DFT results

Task: estimate the RPBE result for ottemannite Sn2S3 (remark: it relaxed far from the starting structure).
Answer: computed band gap 1.48 eV
As measured, Sn2S3 (Pnma) has a band gap of 1.1 eV (single crystal, 300 K, indirect, XPS and IPES).

Task: estimate the DFT-PBE result for AlB2-type ZrB2.
Answer: elastic constant C33 431 GPa, elastic constant C44 250 GPa and elastic constant C66 252 GPa
Experimentally, it has a C33 of 436 GPa (single crystal, 300 K, rectangular parallelepiped resonance), a C44 of 247.5 GPa (single crystal, 300 K) and a C66 of 255.4 GPa (single crystal, 300 K, rectangular parallelepiped resonance).

Task: estimate the r²SCAN+D4 result for Au2Ho in I4/mmm.
Answer: volume 20.2 Å³/atom
Experiment gives it a volume of 20.15 Å³/atom (diffraction).

Task: estimate the vdW-DF-cx result for HoVO4 in I41/amd.
Answer: formation energy -3.15 eV/atom